Relaxed structures from a DFT study of interstitial Ar in Dy2O3 (Ia-3)

They can include metastable forms and reference structures, such as a clean host or a free molecule. Learned potentials proposed many of the starting structures, and made any amorphous part.

A periodic cell (ArDy32O48), relaxed in r2SCAN with forces of up to 0.11 eV/Å left:
81
Lattice="0 0 -10.5989 0 10.5989 0 10.5989 0 0" pbc="T T T"
Dy 2.651 8.287 -10.593
O 3.941 1.401 -9.637
O 6.786 3.934 -9.561
O 1.5 6.673 -9.573
O 9.097 9.224 -9.569
Ar 1.434 1.43 -9.172
O 9.443 1.516 -9.212
O 0.975 3.938 -9.21
O 6.344 6.794 -9.229
O 4.279 9.089 -9.213
O 6.673 1.032 -9.104
O 3.907 4.263 -9.14
O 9.212 6.343 -9.113
O 1.394 9.44 -9.086
Dy 5.303 2.636 -8.321
Dy -0.001 7.935 -8.282
Dy 8.287 0.011 -7.954
Dy 2.283 5.303 -7.969
Dy 7.599 5.301 -7.957
Dy 3.084 10.505 -7.891
Dy 5.323 7.922 -7.597
Dy 10.508 2.711 -7.521
O 9.194 4.291 -6.765
O 3.931 6.335 -6.801
O 6.672 9.549 -6.795
O 1.398 0.97 -6.664
O 4.262 1.463 -6.698
O 6.337 3.804 -6.675
O 1.044 6.785 -6.671
O 9.545 9.102 -6.672
O 9.09 1.391 -6.327
O 1.465 3.905 -6.343
O 6.803 6.665 -6.345
O 3.841 9.192 -6.312
Dy 2.637 2.282 -5.301
Dy 7.924 3.007 -5.284
Dy -0.001 5.31 -5.282
Dy 5.292 5.291 -5.313
Dy 2.648 7.596 -5.303
Dy 7.954 8.288 -5.303
Dy -0.001 10.594 -5.282
Dy 5.324 10.597 -5.294
O 6.796 1.375 -4.262
O 3.804 3.93 -4.269
O 9.104 6.669 -4.261
O 1.492 9.211 -4.261
O 1.032 1.501 -3.932
O 9.549 3.81 -3.934
O 4.26 6.801 -3.938
O 6.345 9.104 -3.936
O 3.935 1.043 -3.818
O 6.667 4.259 -3.803
O 1.375 6.343 -3.811
O 9.216 9.533 -3.785
Dy 5.301 2.648 -3.008
Dy 10.594 7.944 -3.003
Dy 3.007 5.321 -2.681
Dy 8.289 5.301 -2.651
Dy 2.323 10.598 -2.669
Dy 7.603 10.593 -2.66
Dy 0.011 2.651 -2.32
Dy 5.302 7.954 -2.317
O 9.225 1.035 -1.508
O 1.39 4.277 -1.517
O 6.67 6.344 -1.501
O 3.933 9.545 -1.502
O 6.345 1.492 -1.394
O 4.292 3.841 -1.412
O 9.533 6.819 -1.389
O 1.036 9.096 -1.38
O 1.516 1.393 -1.163
O 9.102 3.932 -1.06
O 3.81 6.672 -1.056
O 6.821 9.215 -1.072
Dy 2.71 3.084 -0.095
Dy 10.517 10.518 -0.088
Dy 7.936 2.322 -0.006
Dy 5.31 5.323 -0.007
Dy 10.594 5.322 -0.007
Dy 7.944 7.601 -0.01
Dy 5.322 10.598 -0.01

A periodic cell (ArDy32O48, charge +2, atomic moments summing to 1.7 μB), relaxed in r2SCAN:
81
Lattice="0 0 -10.5989 0 10.5989 0 10.5989 0 0" pbc="T T T"
O 3.944 1.393 -9.634
O 6.778 3.937 -9.561
O 1.5 6.675 -9.554
O 9.092 9.23 -9.556
Ar 1.4 1.399 -9.205
O 9.409 1.538 -9.209
O 0.974 3.945 -9.214
O 6.343 6.796 -9.228
O 4.274 9.098 -9.216
O 6.677 1.049 -9.104
O 3.898 4.259 -9.139
O 9.211 6.342 -9.113
O 1.397 9.406 -9.066
Dy 5.299 2.674 -8.306
Dy 10.562 7.91 -8.249
Dy 7.596 5.304 -7.955
Dy 2.301 5.298 -7.927
Dy 3.108 10.494 -7.876
Dy 8.276 10.592 -7.926
Dy 5.321 7.916 -7.599
Dy 10.494 2.729 -7.498
O 9.191 4.295 -6.755
O 3.93 6.331 -6.798
O 6.675 9.547 -6.799
O 1.391 0.975 -6.659
O 4.258 1.465 -6.706
O 6.332 3.805 -6.675
O 1.046 6.778 -6.667
O 9.545 9.104 -6.662
O 9.1 1.389 -6.33
O 1.466 3.898 -6.346
O 6.801 6.668 -6.344
O 3.848 9.191 -6.31
Dy 5.328 0.001 -5.291
Dy 2.679 2.301 -5.306
Dy 7.915 3.006 -5.283
Dy 0.003 5.314 -5.277
Dy 5.303 5.301 -5.304
Dy 2.651 7.596 -5.298
Dy 7.949 8.276 -5.292
Dy 10.573 10.568 -5.265
O 6.797 1.376 -4.264
O 3.808 3.93 -4.273
O 9.107 6.668 -4.253
O 1.49 9.211 -4.264
O 1.052 1.5 -3.927
O 9.549 3.807 -3.93
O 4.262 6.8 -3.937
O 6.351 9.105 -3.937
O 3.939 1.045 -3.826
O 6.669 4.262 -3.805
O 1.378 6.341 -3.808
O 9.22 9.531 -3.78
Dy 5.308 2.651 -3.007
Dy 0.004 7.933 -3.005
Dy 7.6 0.002 -2.671
Dy 3.007 5.321 -2.687
Dy 8.276 5.313 -2.656
Dy 2.358 10.558 -2.696
Dy 10.588 2.681 -2.328
Dy 5.313 7.947 -2.329
O 9.231 1.048 -1.513
O 1.388 4.273 -1.507
O 6.668 6.351 -1.498
O 3.942 9.543 -1.5
O 6.343 1.49 -1.394
O 4.295 3.848 -1.414
O 9.532 6.824 -1.386
O 1.05 9.091 -1.375
O 1.539 1.393 -1.2
O 9.105 3.942 -1.06
O 3.807 6.673 -1.056
O 6.824 9.219 -1.074
Dy 2.731 3.106 -0.109
Dy 10.472 10.473 -0.132
Dy 7.911 2.354 -0.042
Dy 5.314 5.327 -0.004
Dy 10.569 5.34 -0.031
Dy 7.934 7.6 -0.004
Dy 2.681 8.275 -0.015
Dy 5.34 10.576 -0.034

A periodic cell (ArDy32O48, charge -2), relaxed in r2SCAN with forces of up to 0.29 eV/Å left:
81
Lattice="0 0 -10.5989 0 10.5989 0 10.5989 0 0" pbc="T T T"
Dy 10.571 5.346 -10.589
Dy 7.97 7.622 -10.578
Dy 2.653 8.312 -10.582
Dy 5.335 10.592 -10.585
O 4.181 1.691 -10.094
O 6.774 3.933 -9.57
O 1.488 6.697 -9.579
O 9.116 9.24 -9.563
O 9.527 1.501 -9.223
O 0.918 3.939 -9.216
O 3.879 4.302 -9.163
O 6.337 6.816 -9.228
O 1.357 9.529 -9.204
O 6.697 1.036 -9.08
Ar 1.83 1.502 -9.068
O 9.196 6.333 -9.104
O 4.21 9.149 -9.13
Dy 5.248 2.606 -8.37
Dy 0.1 8.017 -8.186
Dy 2.243 5.291 -7.973
Dy 7.597 5.293 -7.961
Dy 8.292 10.586 -7.94
Dy 5.307 7.925 -7.572
Dy 2.797 10.176 -7.593
Dy 10.533 2.662 -7.542
O 9.173 4.243 -6.774
O 3.887 6.316 -6.812
O 6.677 9.548 -6.803
O 4.187 1.398 -6.746
O 6.307 3.777 -6.699
O 0.906 6.59 -6.691
O 9.433 9.056 -6.664
O 1.319 1.06 -6.64
O 9.079 1.355 -6.344
O 1.469 3.876 -6.336
O 6.783 6.646 -6.348
O 4.015 9.104 -6.12
Dy 2.493 7.644 -5.432
Dy 5.355 0.029 -5.314
Dy 2.637 2.275 -5.298
Dy 7.914 2.978 -5.312
Dy 10.571 5.241 -5.263
Dy 5.255 5.294 -5.325
Dy 7.929 8.259 -5.282
Dy 0.077 10.445 -5.343
O 3.79 3.927 -4.279
O 6.816 1.385 -4.245
O 9.079 6.632 -4.241
O 1.522 9.193 -4.118
O 1.06 1.473 -3.912
O 9.498 3.757 -3.921
O 4.291 6.799 -3.945
O 6.364 9.132 -3.921
O 3.958 1.056 -3.802
O 6.653 4.259 -3.821
O 1.339 6.341 -3.841
O 9.227 9.484 -3.782
Dy 5.32 2.65 -2.988
Dy 0.002 7.935 -2.969
Dy 7.639 -0.001 -2.663
Dy 3.01 5.386 -2.734
Dy 2.333 0.014 -2.633
Dy 8.265 5.285 -2.645
Dy 0.006 2.642 -2.334
Dy 5.3 7.968 -2.336
O 1.358 4.328 -1.583
O 9.241 1.052 -1.506
O 4.314 3.947 -1.484
O 6.67 6.362 -1.498
O 3.951 9.551 -1.476
O 6.417 1.494 -1.411
O 9.51 6.816 -1.38
O 1.035 9.107 -1.361
O 1.502 1.435 -1.128
O 3.803 6.703 -1.059
O 6.844 9.221 -1.08
O 9.092 3.932 -1.048
Dy 2.73 3.177 -0.191
Dy 7.951 2.314 -0.004
Dy 5.307 5.353 -0.008
Dy 10.572 10.587 -0.036

A periodic cell (ArDy32O48, charge -1, atomic moments summing to 0.7 μB), relaxed in r2SCAN with forces of up to 0.20 eV/Å left:
81
Lattice="0 0 -10.5989 0 10.5989 0 10.5989 0 0" pbc="T T T"
Dy 2.649 8.309 -10.59
Dy 5.329 10.596 -10.587
O 4.156 1.666 -10.048
O 6.776 3.932 -9.57
O 1.496 6.689 -9.572
O 9.106 9.236 -9.563
O 9.526 1.5 -9.218
O 0.932 3.932 -9.224
O 3.886 4.301 -9.156
O 6.34 6.814 -9.233
O 1.343 9.487 -9.155
O 6.699 1.026 -9.082
Ar 1.799 1.484 -9.068
O 9.204 6.35 -9.101
O 4.203 9.145 -9.13
Dy 5.258 2.607 -8.372
Dy 0.034 7.963 -8.234
Dy 2.252 5.285 -7.974
Dy 7.594 5.288 -7.964
Dy 8.3 10.594 -7.94
Dy 5.33 7.925 -7.578
Dy 2.834 10.2 -7.6
Dy 10.526 2.671 -7.547
O 4.17 1.375 -6.772
O 9.183 4.255 -6.782
O 3.898 6.331 -6.822
O 6.692 9.543 -6.8
O 6.304 3.784 -6.696
O 0.96 6.657 -6.68
O 9.491 9.072 -6.656
O 1.324 1.01 -6.628
O 9.083 1.366 -6.328
O 1.469 3.876 -6.346
O 6.792 6.65 -6.349
O 3.991 9.107 -6.138
Dy 2.557 7.605 -5.361
Dy 5.363 0.026 -5.312
Dy 2.635 2.273 -5.299
Dy 7.913 2.995 -5.31
Dy 5.262 5.29 -5.33
Dy 10.578 5.26 -5.275
Dy 7.941 8.266 -5.284
Dy 0.019 10.517 -5.288
O 3.793 3.925 -4.289
O 6.815 1.387 -4.249
O 9.092 6.644 -4.25
O 1.507 9.207 -4.174
O 4.256 6.805 -3.954
O 1.042 1.485 -3.914
O 9.51 3.774 -3.928
O 6.358 9.125 -3.931
O 3.953 1.052 -3.818
O 6.652 4.265 -3.822
O 1.348 6.345 -3.832
O 9.22 9.503 -3.775
Dy 5.314 2.65 -2.99
Dy 10.596 7.939 -2.976
Dy 8.27 5.293 -2.651
Dy 3.01 5.361 -2.719
Dy 7.623 10.596 -2.65
Dy 2.332 0.017 -2.639
Dy 0.003 2.652 -2.322
Dy 5.297 7.967 -2.336
O 1.358 4.327 -1.573
O 9.239 1.044 -1.5
O 4.312 3.934 -1.478
O 6.666 6.361 -1.507
O 3.943 9.548 -1.482
O 6.407 1.493 -1.409
O 9.519 6.817 -1.384
O 1.042 9.112 -1.368
O 1.5 1.429 -1.13
O 3.802 6.699 -1.058
O 6.827 9.216 -1.08
O 9.09 3.935 -1.05
Dy 2.728 3.165 -0.18
Dy 7.948 2.312 -0.001
Dy 5.309 5.343 -0.013
Dy 10.578 5.338 0
Dy 7.959 7.622 -0.001
Dy 10.571 10.581 -0.035

A periodic cell (ArDy32O48, charge +1, atomic moments summing to 0.9 μB), relaxed in r2SCAN:
81
Lattice="0 0 -10.5989 0 10.5989 0 10.5989 0 0" pbc="T T T"
O 3.946 1.4 -9.64
O 6.782 3.935 -9.562
O 1.498 6.673 -9.564
O 9.094 9.229 -9.564
Ar 1.426 1.424 -9.183
O 9.429 1.528 -9.21
O 0.969 3.947 -9.207
O 6.343 6.796 -9.228
O 4.276 9.093 -9.214
O 6.674 1.038 -9.106
O 3.901 4.259 -9.139
O 9.21 6.344 -9.114
O 1.396 9.425 -9.074
Dy 5.303 2.652 -8.315
Dy 10.578 7.923 -8.265
Dy 7.596 5.302 -7.956
Dy 8.28 0.007 -7.942
Dy 2.293 5.302 -7.948
Dy 3.1 10.497 -7.883
Dy 5.322 7.919 -7.596
Dy 10.494 2.725 -7.512
O 9.191 4.296 -6.759
O 3.93 6.332 -6.799
O 6.673 9.548 -6.798
O 1.399 0.968 -6.658
O 4.259 1.463 -6.704
O 6.332 3.804 -6.676
O 1.044 6.782 -6.669
O 9.542 9.104 -6.668
O 9.096 1.391 -6.328
O 1.464 3.9 -6.348
O 6.801 6.666 -6.346
O 3.845 9.191 -6.31
Dy 5.327 -0.001 -5.293
Dy 2.661 2.295 -5.303
Dy 7.919 3.008 -5.285
Dy 0.001 5.312 -5.279
Dy 5.298 5.297 -5.308
Dy 2.65 7.596 -5.301
Dy 7.949 8.281 -5.298
Dy 10.582 10.58 -5.273
O 6.796 1.375 -4.263
O 3.807 3.93 -4.272
O 9.106 6.669 -4.257
O 1.489 9.209 -4.261
O 1.043 1.498 -3.931
O 9.549 3.807 -3.932
O 4.26 6.8 -3.937
O 6.348 9.105 -3.936
O 3.937 1.043 -3.823
O 6.667 4.26 -3.805
O 1.377 6.342 -3.809
O 9.217 9.53 -3.784
Dy 5.305 2.648 -3.007
Dy 10.598 7.938 -3.002
Dy 3.008 5.32 -2.684
Dy 8.281 5.307 -2.655
Dy 2.341 10.575 -2.682
Dy 7.601 10.596 -2.665
Dy 0.001 2.667 -2.324
Dy 5.308 7.949 -2.322
O 9.229 1.04 -1.511
O 1.39 4.275 -1.511
O 6.669 6.346 -1.498
O 3.937 9.541 -1.5
O 6.347 1.49 -1.395
O 4.296 3.846 -1.414
O 9.531 6.821 -1.387
O 1.042 9.093 -1.375
O 1.529 1.394 -1.181
O 9.104 3.936 -1.061
O 3.808 6.672 -1.054
O 6.821 9.217 -1.074
Dy 2.727 3.096 -0.107
Dy 10.495 10.497 -0.107
Dy 7.925 2.335 -0.02
Dy 5.312 5.325 -0.004
Dy 10.581 5.33 -0.021
Dy 7.938 7.602 -0.008
Dy 2.666 8.28 -0.003
Dy 5.331 10.588 -0.021

A periodic cell (ArDy32O48, charge +3, atomic moments summing to 2.6 μB), relaxed in r2SCAN with forces of up to 0.11 eV/Å left:
81
Lattice="0 0 -10.5989 0 10.5989 0 10.5989 0 0" pbc="T T T"
Dy 7.927 7.597 -10.596
O 3.943 1.385 -9.621
O 6.777 3.935 -9.56
O 1.505 6.678 -9.545
O 9.088 9.229 -9.548
Ar 1.38 1.38 -9.222
O 9.393 1.536 -9.212
O 0.987 3.944 -9.22
O 6.343 6.794 -9.226
O 4.276 9.101 -9.216
O 6.678 1.057 -9.099
O 3.897 4.258 -9.141
O 9.213 6.336 -9.117
O 1.393 9.39 -9.068
Dy 5.295 2.692 -8.291
Dy 10.542 7.9 -8.236
Dy 2.316 5.296 -7.909
Dy 7.596 5.308 -7.949
Dy 3.114 10.484 -7.869
Dy 8.271 10.585 -7.912
Dy 5.324 7.911 -7.596
Dy 10.484 2.737 -7.492
O 9.191 4.296 -6.753
O 3.933 6.331 -6.794
O 6.677 9.547 -6.795
O 1.387 0.986 -6.661
O 4.258 1.463 -6.707
O 6.331 3.809 -6.673
O 1.046 6.777 -6.669
O 9.541 9.105 -6.658
O 9.104 1.389 -6.329
O 1.464 3.897 -6.347
O 6.803 6.668 -6.342
O 3.852 9.19 -6.308
Dy 5.329 0.002 -5.288
Dy 2.695 2.315 -5.308
Dy 7.912 3.009 -5.281
Dy 0.003 5.317 -5.276
Dy 5.307 5.306 -5.298
Dy 2.656 7.596 -5.296
Dy 7.942 8.268 -5.286
Dy 10.564 10.562 -5.262
O 6.795 1.378 -4.263
O 3.811 3.932 -4.273
O 9.109 6.671 -4.252
O 1.488 9.213 -4.268
O 1.06 1.506 -3.927
O 9.548 3.81 -3.928
O 4.263 6.803 -3.936
O 6.355 9.107 -3.935
O 3.938 1.045 -3.827
O 6.67 4.263 -3.802
O 1.379 6.342 -3.811
O 9.224 9.532 -3.778
Dy 5.31 2.656 -3.008
Dy 0.009 7.927 -3.007
Dy 7.598 0.008 -2.678
Dy 3.009 5.323 -2.693
Dy 8.269 5.321 -2.664
Dy 2.369 10.543 -2.704
Dy 10.584 2.694 -2.334
Dy 5.321 7.939 -2.336
O 9.229 1.057 -1.518
O 1.389 4.274 -1.504
O 6.671 6.352 -1.496
O 3.947 9.539 -1.5
O 6.339 1.488 -1.391
O 4.296 3.851 -1.414
O 9.533 6.827 -1.382
O 1.059 9.087 -1.376
O 1.535 1.391 -1.213
O 9.104 3.946 -1.065
O 3.811 6.676 -1.057
O 6.827 9.222 -1.074
Dy 10.45 10.45 -0.155
Dy 7.902 2.367 -0.059
Dy 2.737 3.111 -0.119
Dy 5.316 5.328 -0.003
Dy 10.562 5.343 -0.044
Dy 2.696 8.271 -0.022
Dy 5.343 10.563 -0.041

A periodic cell (ArDy32O48, charge +2, atomic moments summing to 1.8 μB), relaxed in r2SCAN with forces of up to 0.17 eV/Å left:
81
Lattice="0 0 -10.5989 0 10.5989 0 10.5989 0 0" pbc="T T T"
Dy 2.725 3.017 -10.595
Dy 7.96 7.627 -10.531
O 3.934 1.38 -9.613
O 9.285 9.287 -9.559
O 6.883 3.911 -9.531
O 1.567 6.74 -9.518
O 1.095 3.897 -9.26
O 4.472 9.07 -9.296
O 9.657 1.546 -9.216
O 6.279 6.687 -9.247
O 6.772 1.046 -9.085
O 3.988 4.243 -9.099
O 9.311 6.307 -9.106
O 1.555 9.6 -9.064
Dy 5.378 2.67 -8.284
Dy 0.079 7.986 -8.208
O 8.119 8.054 -8.055
Dy 3.378 10.455 -8.119
Dy 2.399 5.332 -7.951
Dy 8.422 0.06 -7.908
Dy 7.579 5.368 -7.945
Dy 10.393 3.046 -7.725
Dy 5.47 7.936 -7.6
Ar 1.231 0.871 -7.091
O 3.997 6.383 -6.785
O 4.206 1.496 -6.691
O 6.365 3.839 -6.651
O 9.188 4.464 -6.724
O 6.781 9.656 -6.734
O 1.119 6.791 -6.647
O 9.825 9.333 -6.526
O 1.476 3.837 -6.409
O 3.945 9.223 -6.363
O 9.246 1.536 -6.34
O 6.824 6.702 -6.269
Dy 5.382 0.026 -5.258
Dy 7.981 3.073 -5.257
Dy 5.349 5.368 -5.268
Dy 2.707 7.678 -5.3
Dy 8.068 8.301 -5.333
Dy 2.821 2.456 -5.211
Dy 0.08 5.346 -5.232
Dy 10.419 0.089 -4.928
O 1.51 9.333 -4.256
O 6.903 1.398 -4.25
O 3.881 3.992 -4.23
O 9.199 6.704 -4.238
O 1.18 1.6 -3.969
O 9.617 3.837 -3.905
O 4.295 6.854 -3.921
O 6.436 9.118 -3.938
O 4.036 1.12 -3.792
O 6.731 4.309 -3.772
O 1.452 6.393 -3.78
O 9.23 9.501 -3.668
Dy 5.407 2.699 -2.957
Dy 0.084 7.952 -2.934
Dy 2.428 0.04 -2.648
Dy 7.651 0.014 -2.605
Dy 8.358 5.349 -2.621
Dy 3.065 5.356 -2.629
Dy 0.08 2.721 -2.295
Dy 5.389 7.96 -2.316
O 9.342 1.061 -1.523
O 1.451 4.306 -1.494
O 6.748 6.37 -1.465
O 4.035 9.583 -1.523
O 6.458 1.545 -1.372
O 4.291 3.796 -1.387
O 1.166 9.136 -1.36
O 9.591 6.862 -1.338
O 1.585 1.407 -1.063
O 9.2 3.969 -1.027
O 3.882 6.683 -1.045
O 6.889 9.24 -1.026
Dy 5.44 0.046 -0.061
Dy 0.145 0.053 -0.021
Dy 8.048 2.336 0.001
Dy 5.365 5.266 -0.026
Dy 0.106 5.388 -0.047
Dy 2.753 8.289 -0.026

A periodic cell (ArDy32O48, charge +1, atomic moments summing to 0.9 μB), relaxed in r2SCAN with forces of up to 0.31 eV/Å left:
81
Lattice="0 0 -10.5989 0 10.5989 0 10.5989 0 0" pbc="T T T"
Dy 2.34 3.282 -10.551
Dy 5.777 10.178 -10.585
Dy 0.137 0.118 -10.452
Ar 4.103 1.446 -10.448
O 1.535 6.68 -9.588
O 6.804 3.953 -9.541
O 9.083 9.265 -9.543
O 6.325 6.861 -9.257
O 1.708 1.475 -9.218
O 9.457 1.532 -9.203
O 0.863 4.058 -9.167
O 4.295 9.219 -9.207
O 6.626 1.033 -9.083
O 3.884 4.137 -9.08
O 9.217 6.378 -9.102
O 1.397 9.402 -9.053
Dy 10.593 7.943 -8.271
Dy 5.418 2.736 -8.197
Dy 8.317 0.019 -7.911
Dy 2.301 5.346 -7.918
Dy 7.653 5.325 -7.944
Dy 2.892 10.52 -7.879
Dy 0.074 2.618 -7.667
Dy 5.314 7.95 -7.583
O 4.233 1.477 -6.807
O 9.247 4.273 -6.803
O 3.954 6.34 -6.792
O 6.692 9.546 -6.816
O 1.389 1.008 -6.694
O 6.388 3.817 -6.662
O 1.062 6.803 -6.664
O 9.587 9.127 -6.662
O 6.815 6.673 -6.352
O 9.156 1.382 -6.323
O 1.534 3.918 -6.347
O 3.81 9.215 -6.312
Dy 0.022 0.004 -5.255
Dy 5.338 0.002 -5.328
Dy 2.685 2.31 -5.296
Dy 8.012 2.999 -5.307
Dy 0.022 5.294 -5.308
Dy 5.324 5.299 -5.284
Dy 2.66 7.602 -5.285
Dy 7.99 8.28 -5.314
O 6.829 1.385 -4.286
O 3.853 3.91 -4.256
O 9.14 6.679 -4.265
O 1.558 9.241 -4.22
O 6.374 9.109 -3.985
O 1.107 1.499 -3.885
O 9.576 3.806 -3.939
O 4.275 6.772 -3.943
O 3.986 1.05 -3.837
O 6.692 4.241 -3.804
O 1.394 6.356 -3.803
O 9.282 9.536 -3.821
Dy 5.334 2.633 -2.963
Dy 0.051 7.976 -2.972
Dy 7.708 0.021 -2.724
Dy 3.015 5.295 -2.669
Dy 8.299 5.309 -2.678
Dy 2.399 10.597 -2.643
Dy 5.353 7.896 -2.387
Dy 10.581 2.666 -2.339
O 9.296 1.067 -1.478
O 1.296 4.352 -1.52
O 6.675 6.29 -1.493
O 4.111 9.538 -1.46
O 6.418 1.354 -1.367
O 4.229 3.822 -1.374
O 9.552 6.838 -1.413
O 1.139 9.168 -1.34
O 7.028 9.081 -1.243
O 1.567 1.473 -1.085
O 9.086 3.952 -1.063
O 3.83 6.67 -1.068
Dy 7.963 2.32 -0.021
Dy 5.294 5.292 -0.017
Dy 10.542 5.414 -0.024
Dy 8.02 7.562 -0.011
Dy 2.699 8.291 -0.003

A periodic cell (ArDy32O48, charge -1, atomic moments summing to 0.7 μB), relaxed in r2SCAN with forces of up to 0.24 eV/Å left:
81
Lattice="0 0 -10.5989 0 10.5989 0 10.5989 0 0" pbc="T T T"
Dy 5.309 0.039 -10.584
Dy 5.275 5.311 -10.589
Dy 7.903 7.637 -10.575
Dy 10.584 10.595 -10.591
Dy 7.99 2.351 -10.499
Dy 2.69 8.366 -10.511
Dy 10.345 5.062 -10.35
O 6.688 3.906 -9.568
O 3.8 1.368 -9.538
O 9.087 9.225 -9.534
O 1.539 6.711 -9.352
O 9.564 1.408 -9.188
O 1.108 3.772 -9.2
O 6.321 6.774 -9.199
O 4.279 9.135 -9.188
O 6.668 1.051 -9.073
O 3.907 4.253 -9.092
O 9.196 6.427 -9.056
O 1.384 9.576 -9.089
Dy 5.27 2.658 -8.286
Dy 0.014 7.957 -8.263
Dy 7.631 5.218 -7.999
Dy 2.978 0.026 -7.919
Dy 2.319 5.291 -7.905
Dy 8.283 10.587 -7.937
Dy 10.497 2.714 -7.634
Dy 5.3 7.936 -7.589
O 1.342 1.056 -6.799
O 3.926 6.35 -6.767
O 6.649 9.552 -6.784
O 4.232 1.501 -6.653
O 6.33 3.791 -6.669
O 9.184 4.285 -6.691
O 1.02 6.812 -6.625
O 9.537 9.115 -6.65
O 9.071 1.387 -6.333
O 1.454 3.916 -6.322
O 6.797 6.662 -6.34
O 3.791 9.235 -6.327
Dy 5.28 0.001 -5.284
Dy 10.579 0.026 -5.321
Dy 2.615 2.304 -5.303
Dy 7.935 3.002 -5.274
Dy 5.318 5.3 -5.311
Dy 10.588 5.304 -5.279
Dy 2.629 7.599 -5.285
Dy 7.915 8.3 -5.308
O 3.811 3.906 -4.285
O 9.087 6.703 -4.261
O 1.452 9.222 -4.259
O 6.779 1.37 -4.235
O 1.028 1.484 -3.928
O 9.531 3.808 -3.91
O 1.393 6.313 -3.887
O 4.255 6.771 -3.906
O 6.324 9.111 -3.918
O 3.914 1.044 -3.793
O 6.645 4.257 -3.801
O 9.185 9.598 -3.815
Dy 5.303 2.636 -2.984
Dy 10.506 8.009 -3.042
Dy 3.043 5.231 -2.698
Dy 2.277 0.003 -2.63
Dy 7.585 0.019 -2.618
Dy 8.256 5.332 -2.644
Dy 10.57 2.625 -2.322
Dy 5.281 7.947 -2.28
O 9.196 1.041 -1.454
O 1.38 4.077 -1.529
O 6.625 6.34 -1.496
O 3.903 9.578 -1.453
O 4.253 3.807 -1.388
O 9.353 6.852 -1.395
O 0.995 9.204 -1.395
O 6.336 1.519 -1.347
Ar 1.297 6.618 -1.295
O 9.048 3.918 -1.11
O 1.489 1.343 -1.02
O 3.886 6.713 -1
O 6.764 9.245 -1.033
Dy 2.639 2.977 -0.015

A periodic cell (ArDy32O48, charge +2, atomic moments summing to 1.8 μB), relaxed in r2SCAN with forces of up to 0.26 eV/Å left:
81
Lattice="0 0 -10.5989 0 10.5989 0 10.5989 0 0" pbc="T T T"
O 3.87 1.352 -9.581
O 1.481 6.717 -9.609
O 9.243 9.118 -9.583
O 6.842 3.912 -9.525
O 1.098 3.841 -9.393
O 9.6 1.454 -9.265
O 6.386 6.727 -9.251
O 6.735 1.028 -9.154
O 4.346 9.106 -9.248
O 3.976 4.222 -9.137
O 1.478 9.62 -9.131
Ar 9.552 5.757 -8.993
Dy 5.324 2.587 -8.319
Dy 0.209 8.167 -8.238
Dy 2.355 5.306 -8.014
Dy 8.32 10.58 -7.968
Dy 3.069 0.024 -7.948
O 7.918 7.606 -7.94
Dy 7.351 5.176 -7.757
Dy 0.026 2.654 -7.679
Dy 5.362 8.033 -7.596
O 1.405 1.071 -6.852
O 9.163 4.28 -6.811
O 3.97 6.354 -6.848
O 4.28 1.493 -6.683
O 1.063 6.796 -6.712
O 9.657 9.184 -6.68
O 6.69 9.679 -6.731
O 6.268 3.751 -6.608
O 9.139 1.405 -6.401
O 1.501 3.944 -6.424
O 3.838 9.222 -6.358
O 6.719 6.679 -6.216
Dy 5.318 0.009 -5.273
Dy 0.043 0.058 -5.32
Dy 2.674 2.325 -5.343
Dy 7.979 2.96 -5.282
Dy 0.025 5.296 -5.307
Dy 5.245 5.285 -5.255
Dy 2.671 7.611 -5.335
Dy 8.008 8.342 -5.328
O 3.829 3.922 -4.283
O 9.133 6.686 -4.271
O 1.521 9.226 -4.299
O 6.834 1.369 -4.25
O 1.101 1.489 -3.974
O 9.579 3.795 -3.954
O 4.267 6.819 -3.952
O 6.394 9.097 -3.928
O 3.949 1.079 -3.811
O 6.695 4.266 -3.8
O 1.391 6.332 -3.787
O 9.264 9.583 -3.841
Dy 5.348 2.632 -3.003
Dy 0.032 7.989 -3.033
Dy 7.649 0.009 -2.683
Dy 3.088 5.3 -2.724
Dy 8.321 5.305 -2.676
Dy 2.366 10.582 -2.696
Dy 0.031 2.574 -2.389
Dy 5.332 7.948 -2.351
O 1.547 4.087 -1.721
O 9.268 1.03 -1.518
O 6.707 6.356 -1.502
O 3.99 9.546 -1.532
O 6.414 1.512 -1.386
O 4.33 3.797 -1.391
O 1.11 9.079 -1.403
O 9.59 6.821 -1.338
O 1.541 1.326 -1.085
O 9.267 3.971 -1.068
O 3.825 6.643 -1.053
O 6.849 9.222 -1.06
Dy 0.406 5.289 -0.459
Dy 0.062 0 -0.065
Dy 5.324 5.24 -0.05
Dy 7.921 7.68 -0.091
Dy 5.351 0.021 -0.04
Dy 8.029 2.331 -0.017
Dy 2.732 2.915 -0.048
Dy 2.732 8.309 -0.035
